Compound; Space group; observed; Theory; Result
K2NiPdF6; I4/m; -; r2SCAN+U; "ρ 4.21 g/cc; decomposition energy (negative if stable) 7 meV per atom"
Cs2HgPdF6; Fm-3m; -; r²SCAN; ΔE_f -2.16 eV/atom
TaTc2Si; Fm-3m; -; r²SCAN; "modulus of rigidity (G) 114 GPa; elastic modulus 300 GPa"
K3CoO2; P4_2/mnm; -; r²SCAN; ΔE_f -1.20 eV/atom
NaNbB4; Immm; -; GGA-PBE; bulk modulus B_0 168 GPa
RbVP2S7; C2; -; r2SCAN+rVV10; "maximum magnetic moment on an individual atom 1.69 μ_B; volume magnetization μ_0M 0.00 T; energetic preference for ferromagnetism over the lowest-lying alternative ordering -3 meV per magnetic atom"
Pd2Si; Pnma; Pd2Si (P-62m): formation enthalpy = -240.2 kJ/mol; r²SCAN; ΔE_f -0.68 eV/atom
RbVO3; Pbcm; -; r2SCAN+rVV10; "ρ 3.68 g/cc; decomposition energy (negative if stable) -20 meV per atom; cohesive energy (E_coh) 5.44 eV/atom"
UOsPN; P4/nmm; -; r²SCAN; "maximum magnetic moment on an individual atom 1.44 μ_B; volume magnetization μ_0M 0.33 T; unsigned degree of spin polarisation at E_F 56 %; energetic preference for ferromagnetism over the lowest-lying alternative ordering 44 meV per magnetic atom"
NaCaOs4P4; P4/mmm; -; r2SCAN+rVV10; calculated energy band gap 0.00 eV
Pa3UN6; P3m1; -; GGA-PBE; average volume per atom 14.3 Å³ per atom
tetragonal YPO4; -; volume = 11.90 Å³/atom (diffraction); r²SCAN; average volume per atom 12.0 Å³ per atom
Ba4Mo9S22; P1; -; r2SCAN+rVV10; bulk modulus B_0 51 GPa
Al3BO6; Pnma; -; r2SCAN+rVV10; ΔE_f -3.19 eV/atom
TiBr2F; P42/mmc; -; r2SCAN+rVV10; ΔE_f -2.21 eV/atom
ThNF; F-43m; -; r²SCAN; net magnetic moment μ 0.00 μB/atom